Crystal; Space group; Case; Theory; Remark; Static dielectric constant; experiment
Mg2SiO4; I-42d; at 6 GPa; PBEsol; -; 8; Mg2SiO4 (forsterite, Pnma) at ambient pressure: static permittivity = 6.22 (298 K, at 1 MHz)
Na2Zn2PAs; P-6m2; -; PBEsol; doubtful; 19; -
Ba₂CN₂Br₂; C2/m; -0.5% (001) biaxial strain; r²SCAN; -; 8; -
Mg₂In₂O₅; R3m; +1.5% uniaxial deformation along [0001]; PBEsol; -; 15; -
K₃VS₂Se₂; Cmm2; -; r²SCAN; -; 3; -
K2TeSe3; Cc; -; r²SCAN; doubtful: it relaxed to a cell whose proportions differ from the given one's by over 8%; 7; -
Al₃As₂Sb; Pmn2₁; -; PBEsol; doubtful; 12; -
BiSbO₄; Cmc2₁; -; PBEsol; -; 53; BiSbO4 (C2/c): static permittivity = 19.3 (powder, microwave dielectric measurement)
Ca4Bi2O; I4/mmm; -; r²SCAN; -; 33; -
Li₄Cl₃Br; Pm3̄m; -; r²SCAN+D3(BJ); -; 14; -
Sr₂TlInBr₂Cl₄; P1; -; PBEsol; -; 12; -
K₂Ba₂BiSb; P4̄m2; -1.5% (100) biaxial strain; PBEsol; doubtful; 10; -
Al₆AsN₅; P31m; -; PBEsol; -; 12; -
YTlS₂; R3̄m; -; r²SCAN; -; 23; -
BaCa₃Se₄; P6₃/mmc; -; PBEsol; -; 12; -
KSiH₃; P2₁/m; -; PBEsol; -; 8; -